Calculated properties

Au₆Ag (P4/mmm), Ni dopant on an Au site (12-fold site), substitution level 1/24 by HSEsol => near-Fermi-level density of states (DOS, window half-width ≈ 0.4 eV) 0.255 states/eV per atom
Fe₈Co₂Si (C2/m), (001) slab, film thickness 11.9 Å by DFT-r2SCAN => mean NN distance 2.418 Å, vertical distance between the film's topmost and bottommost nuclei 11.53 Å, shortest interatomic distance d_min 2.371 Å
Ta3NbIr8 (P1) by PET-OMat-S (machine-learned potential) => bulk modulus 280 GPa
LuAgSn (P6₃mc), (112̄0) slab, film thickness 9.2 Å by DFT-r2SCAN => mean NN distance 2.800 Å, vertical distance between the film's topmost and bottommost nuclei 7.311 Å, shortest interatomic distance d_min 2.715 Å
CdZn₂S₂Se (R3m) by MVS => calculated minimum vertical band gap 1.865 eV
InSbSe (Pm) by r2SCAN+D3(BJ) => mh* (harmonic average over directions) 0.857 m_0
Cu3V2O8, (001) film, about 12 Å thick, with S for the outermost O by DFT-PBEsol => net spin moment 0.08 μB per atom
La₆AlTe₂ (P6̄2m), (101̄0) slab, film thickness 14.9 Å by DFT-r2SCAN => near-Fermi-level density of states (DOS, window half-width ≈ 0.2 eV) 1.237 states/eV per atom
Zn₂GeSi₂O₈ (C2/m), Sb dopant on a Si site, 10% Sb doping by DFT-r2SCAN => unit-cell edge length a 12.24 Å, b lattice parameter 2.840 Å, cell parameter along the c axis 9.379 Å, average bond length at the dopant site (6 nearest neighbors) 2.112 Å, ΔV_atom/V_atom 1.877 %
tritin tetroxide (P2₁/c) by mBJ => calculated largest energy gap near the Fermi level 2.262 eV, calculated energy gap between occupied and unoccupied states 2.262 eV [observed: Sn3O4 (P21/c): band gap 2.46 eV (powder, nanostructure, UV-vis diffuse reflectance)]
HfZr₃Nb₂V₂N₈ (P1) by r2SCAN+rVV10 (remark: doubtful: it includes the strain energy of another functional's geometry) => E_form -1.61 eV/atom
InSb₂Se, neutral Se-on-In antisite in a sheet, 36-atom host supercell by TM => near-Fermi-level density of states (DOS, window half-width ≈ 0.4 eV) 0.385 states/eV per atom